Calculated properties

formula	space group	system	method	result	experimental value
VO2	Pca21	-	HSE	formation energy -2.6 eV per atom	VO2 (P21/c): formation enthalpy -172 kcal/mol (298 K)
RaBaCo2O6	Pmc2_1	-	r²SCAN	net magnetic moment 0.0 μB per atom	-
TlInO2	P6_3/mmc	-	r²SCAN	net magnetic moment 0.0 μB per atom	-
LiSbO3	C2/m	-	GGA-PBE	volume 12 Å³ per atom	LiSbO3 (Pnna): volume 10.78 Å³/atom (diffraction)
Cs3NaTe	Pnma	no spin	GGA-PBE	density 2.31 g/cm³; cohesive energy 1.67 eV/atom	-
NiHfS2	P3m1	-	r²SCAN	formation energy -1.3 eV per atom	-
Pd2CuSn	I4/mmm	-	r²SCAN	formation energy -0.4 eV per atom	-
KNbCl6	P2_1	-	r²SCAN+rVV10	density 2.57 g/cm³; cohesive energy 3.73 eV/atom	-
CoCu3In2	P6_3/mmc	-	r²SCAN	shear modulus 35 GPa; Young's modulus 95 GPa	-
LiV2Cl5	C222_1	-	r²SCAN+U	density 2.81 g/cm³; energy above competing phases 69 meV/atom	-
NaMnO4	I41/a	-	r²SCAN	net magnetic moment 0.0 μB per atom	-
Sr2ScO3Cl	P4/nmm	-	r²SCAN	formation energy -3.3 eV per atom	-
YScPd	Pnma	-	GGA-PBEsol	calculated band gap 0.0 eV	-
KNaS	P-43m	-	HSEsol	calculated least direct gap 3.47 eV; density 1.89 g/cm³; energy above competing phases 58 meV/atom	-
NaRu2P2	I4/mmm	-	r²SCAN	net magnetic moment 0.0 μB per atom	-
double perovskite Ba2InTaO6	-	start: r²SCAN	GW (G₀W₀@r²SCAN)	calculated band gap 6.4 eV	-